DFT results

Task: estimate the r²SCAN result for rhombohedral SnMg2SiO6 in R3, No. 146 (remark: doubtful: it includes the strain energy of another functional's geometry).
Answer: formation energy -2.6 eV per atom

Task: estimate the PBE result for tetragonal PtPdEuAs2 in P4/nmm, No. 129.
Answer: formation energy -0.8 eV per atom

Task: estimate the r²SCAN result for anti-bixbyite trimagnesium diphosphide.
Answer: formation energy -0.8 eV per atom
When Mg3P2 (Ia-3) is measured, the formation enthalpy is -464 kJ/mol (298 K).

Q: What does PET-MAD-S 1.6 (machine-learned potential) give for rock-salt lead(II) selenide in Fm-3m, No. 225 (started as Pnma) (remark: doubtful: it includes the strain energy of another functional's geometry)?
A: The formation energy is -0.7 eV per atom.
Measurements on it find a formation enthalpy of -23.8 kcal/mol (NaCl type, 298 K).

Task: estimate the MACE-MPA-0 (machine-learned potential) result for trigonal TiZrS2Se2 in P-3m1, No. 164 (remark: doubtful: it includes the strain energy of another functional's geometry).
Answer: formation energy -1.3 eV per atom

Q: What does PBE give for Na3LiI4 in R-3m?
A: The formation energy is -1.4 eV per atom.

Q: What does PBE give for orthorhombic TaVO2Se2 in Cmmm, No. 65 (remark: doubtful: it includes the strain energy of another functional's geometry)?
A: The formation energy is -1.5 eV per atom.

Task: estimate the LDA result for PbNi3S4 in Pmmm.
Answer: formation energy -0.4 eV per atom

Q: What does SevenNet-0 (machine-learned potential) give for tetragonal TiSr2N2Cl2 in I4/mmm, No. 139?
A: The formation energy is -1.7 eV per atom.

Task: estimate the PBEsol result for tetragonal V4TaSi3 in I4/mcm, No. 140.
Answer: formation energy -0.5 eV per atom

Task: estimate the SCAN result for rhombohedral Al2CoTi in R-3m, No. 166 (remark: doubtful: it includes the strain energy of another functional's geometry).
Answer: formation energy -0.2 eV per atom

Task: estimate the PBE result for orthorhombic Bi3PbCo2 in Pnnm, No. 58.
Answer: formation energy 0.3 eV per atom

Task: estimate the BLYP result for orthorhombic CuInO in Cmme, No. 67.
Answer: formation energy -0.6 eV per atom

Task: estimate the PBE result for tetragonal AlZn2Cu3 in P4/mmm, No. 123.
Answer: formation energy -0.1 eV per atom

Q: What does LDA give for orthorhombic Cd2MgS3 in Pmn21, No. 31?
A: The formation energy is -1.0 eV per atom.

Task: estimate the r²SCAN result for monoclinic SnPb2Hg in Cm, No. 8.
Answer: formation energy 0.1 eV per atom

Task: estimate the r²SCAN result for B2 ZrRu in Pm-3m.
Answer: formation energy -0.7 eV per atom
As measured, it has a formation enthalpy of -137 kJ/mol (calorimetry).

Task: estimate the PBE result for Sn2GeSeTe2 in P21/m.
Answer: formation energy -0.2 eV per atom

Task: estimate the vdW-DF-cx result for orthorhombic MoSn3Se8 in Pmm2, No. 25 (remark: doubtful: it includes the strain energy of another functional's geometry).
Answer: formation energy -0.2 eV per atom

Q: What does r²SCAN give for Ca6As3Br2Cl in P31m?
A: The formation energy is -1.8 eV per atom.

Task: estimate the PBE result for MgPt in Pm-3m (remark: doubtful: it includes the strain energy of another functional's geometry).
Answer: formation energy -0.8 eV per atom
In experiments on MgPt (P213), the formation enthalpy is -157 kJ/mol (give or take 0.022, at 298 K, by solution calorimetry).

Q: What does LDA give for hexagonal MoTiS4 in P-6m2, No. 187 (remark: doubtful: it includes the strain energy of another functional's geometry)?
A: The formation energy is -1.2 eV per atom.

Q: What does r²SCAN give for tetragonal hafnium titanate (HfTiO4) in P-4m2, No. 115 (remark: doubtful: it includes the strain energy of another functional's geometry)?
A: The formation energy is -3.5 eV per atom.
As measured, HfTiO4 (orthorhombic alpha-PbO2 type, disordered, Pbcn) has a formation enthalpy of -2034 kJ/mol (powder, 298 K, oxide-melt solution calorimetry with tabulated oxide enthalpies).

Q: What does MACE-MPA-0 (machine-learned potential) give for rhombohedral CdMg6O7 in R-3m, No. 166?
A: The formation energy is -2.6 eV per atom.

Q: What does MACE-MPA-0 (machine-learned potential) give for TiNb3Ru8 in P-4m2?
A: The formation energy is -0.1 eV per atom.

Q: What does PBE give for GeSi3O8 in Fmm2 (remark: doubtful: it includes the strain energy of another functional's geometry)?
A: The formation energy is -2.4 eV per atom.

Q: What does LDA give for orthorhombic TiVGe2Si2 in F222, No. 22 (remark: doubtful: it includes the strain energy of another functional's geometry)?
A: The formation energy is -0.5 eV per atom.

Task: estimate the PBE result for Pr4Ir7Ni3C4 in R-3m.
Answer: formation energy -0.2 eV per atom

Q: What does MS2 give for trigonal Mo2Fe in P-3m1, No. 164 (P-3m1 order with 67% unlike pairs)?
A: The formation energy is 0.1 eV per atom.

Q: What does r²SCAN give for Zn3BiPAs2 in P-6m2?
A: The formation energy is 0.1 eV per atom.

Q: What does PBE give for tetragonal sodium lanthanum titanate (NaLaTi2O6) in P4/mmm, No. 123 (remark: doubtful: it includes the strain energy of another functional's geometry)?
A: The formation energy is -3.1 eV per atom.

Q: What does LDA give for tetragonal VTiO4 in P-421m, No. 113 (remark: doubtful: it includes the strain energy of another functional's geometry)?
A: The formation energy is -3.1 eV per atom.